| formula | symmetry | expt. | method | remark | E$_{form}$ [eV/atom] |
|---|---|---|---|---|---|
| In$_{4}$PAs$_{2}$Sb | No. 111 | - | DFT (r2SCAN) | - | -0.3 |
| NaKInGaF$_{6}$ | No. 216 | - | DFT (r2SCAN) | - | -2.8 |
| LiZrIrGe (lithium zirconium iridium germanide) | No. 216 | - | RPA@r2SCAN | - | -0.8 |
| CuSiO3 | Pmma | - | PBEsol+D3(BJ) | not the ground state; doubtful: it includes the strain energy of another functional's geometry | -1.8 |
| FrK$_{4}$Br$_{5}$ (francium potassium bromide) | No. 71 | - | PET-MAD-S 1.6 (machine-learned potential) | - | -2.1 |
| Ba$_{2}$VO$_{4}$ (barium vanadium oxide) | No. 139 | - | rMS-RPBEl | - | -2.6 |
| BaPt$_{2}$As (barium platinum arsenide) | No. 122 | - | DFT (r2SCAN) | - | -0.9 |
| SrIrZnGa intermetallic | No. 160 | - | DFT-LDA | doubtful: it includes the strain energy of another functional's geometry | -0.4 |
| galena (PbS) | Fm-3m | formation enthalpy -98.3 kJ/mol, or -0.509 eV/atom (rocksalt, 300 K) | DFT-LDA | - | -0.6 |
| CaSnF$_{6}$ (calcium tin fluoride) | No. 149 | - | RPA@r2SCAN | - | -3.2 |
| KAgCdSeS | No. 2 | - | PBEsol+D3(BJ) | doubtful: it relaxed to a cell whose proportions differ from the given one's by over 8% | -0.6 |
| MgLaNO | No. 123 | - | LAK | - | -1.9 |
| Ca2HgZnTe4 | R3m | - | hybrid DFT (HSE06) | - | -1.0 |
| Nb$_{2}$PtS$_{4}$Se$_{2}$ | No. 156 | - | rVV10 | - | -0.8 |
| Ba$_{3}$P$_{2}$S$_{8}$ (barium orthothiophosphate) | No. 166 | - | DFT (PBEsol) | - | -1.3 |
| OI-hafnium oxide | - | HfO2 (P21/c): formation enthalpy -3.955 eV/atom (298 K, Barin thermochemical tables) | DFT-LDA | doubtful: it includes the strain energy of another functional's geometry | -4.1 |